## Sc2Se3 in Pnma, -2% biaxial strain in the (100) plane
DFT (PBE) results
ΔE vs. the undeformed cell: 7.213 meV/atom
mean in-plane stress σ∥ (positive = tensile): -2.722 GPa

## CdNi3O4 (cadmium nickel oxide) in Pm-3m, uniaxial strain ε = +0.5% along [111]
DFT (PBEsol) results
tension-positive uniaxial stress: 0.453 GPa

## Mn3Co3Ga2N2 (manganese cobalt gallium nitride) in Pmmm
DFT (PBEsol) results
formation energy from the elements: -0.35 eV atom⁻¹

## InAlO3 (indium aluminum oxide) in R32
PBE+D3(BJ) results
average electron effective mass: 0.25 m_e

## cubic scandium fluoride
PET-MAD-S 1.6 (machine-learned potential) results
lowest zone-centre optic mode frequency (negative when imaginary): 136.6 cm⁻¹

## Ho2Co3Si10 (holmium cobalt silicide) in P4/mbm
DFT (PBE) results
formation energy from the elements: -0.30 eV atom⁻¹

## HfSn3S8, sheet
DFT (r2SCAN) results
average electron effective mass: 0.34 m_e

## W in Im-3m
DFT (PBE) results
DOS within ~0.2 eV of EF: 0.447 states/eV per atom
Fermi-surface average of vF: 8.066 10⁵ m/s
GH: 152.1 GPa
modulus of elasticity (Hill average): 391.6 GPa
second-order elastic constant C11: 523.4 GPa
second-order elastic constant C12: 199.9 GPa
lab value: shear modulus 160 GPa (298 K, annealed), Young's modulus 390 GPa, C11 517 GPa (single crystal, 298 K), C12 198 GPa (bcc)

## Ru2CuNi in Pmmm, +3% biaxial strain in the (001) plane, other dimensions held
DFT (PBEsol) results
average nearest-neighbor distance ⟨dNN⟩: 2.540 angstrom
shortest Cu nearest-neighbour distance: 2.555 angstrom
d_max from Cu to its first coordination shell: 2.667 angstrom

## barium zirconate in I4/mcm, uniaxial strain ε = -0.5% along [001]
DFT (PBEsol) results
remark: without LO-TO splitting
highest optical phonon frequency at Γ: 795 cm⁻¹
lab value: unstrained BaZrO3 (cubic perovskite, Pm-3m): highest zone-centre phonon 516 cm⁻¹ (single crystal, infrared reflectivity with Kramers-Kronig analysis)

## YInN2 (yttrium indium nitride) in R-3m
DFT (PBE) results
density: 6.942 g/cm3
average nearest-neighbor distance ⟨dNN⟩: 2.403 angstrom
unit cell dimension a: 3.445 angstrom
unit-cell edge length c: 16.18 angstrom
Y-site bond length averaged over the 6 nearest neighbours: 2.403 angstrom

## B1 aluminum nitride
GW (G0W0 from LDA) results
calculated band gap: 5.83 eV
lab value: AlN (adamantine, P63mc): band gap 6.2 eV (300 K)